Crystal & Space group & Method & Result & expt. \\
\hline
Al1 Br1 Te1 & Pnma & r2SCAN+rVV10 & calculated least direct gap 3.24 eV & - \\
Cd4 S1 Se3 & Pmn2$_{1}$ & HSE & calculated least direct gap 1.72 eV & - \\
ZnF2 & Pbcn & HSE & calculated least direct gap 6.30 eV & ZnF2 (P42/mnm): band gap 7.0 eV \\
Br6 Hf1 Mg1 & R$\bar{3}$ & HSE & calculated least direct gap 4.10 eV & - \\
Ba1 O3 Zn2 & Cmc2$_{1}$ & HSE & calculated least direct gap 3.54 eV; density 5.81 g/cm³; energy above competing phases 9 meV/atom & - \\
magnesium metaborate (MgB$_{2}$O$_{4}$) & C2/c & HSE & calculated least direct gap 9.00 eV & - \\
Ag2CdSiS4 & Pmn21 & HSE & calculated least direct gap 2.21 eV; calculated band gap with spin-orbit coupling 2.20 eV; density 4.47 g/cm³; energy above competing phases -16 meV/atom & band gap 2.56 eV (powder, diffuse reflectance) \\
Ba2 Se3 Zn1 & Pnma & HSE & calculated least direct gap 2.62 eV & - \\
M-yttrium tantalate & - & HSE & calculated least direct gap 5.92 eV; calculated band gap with spin-orbit coupling 5.74 eV; density 7.56 g/cm³; energy above competing phases 6 meV/atom & band gap 5.0 eV (transmittance); YTaO4 (phase not stated): density 7.5 g/cm³ (Nb-activated phosphor) \\
Ag3 O8 P2 Sc1 & C2/m & HSE & calculated least direct gap 3.50 eV & - \\
Ag1 F6 V1 & C2/m & HSE & calculated least direct gap 2.17 eV & - \\
KAlTe2 & C2/c & HSE & calculated least direct gap 2.84 eV & - \\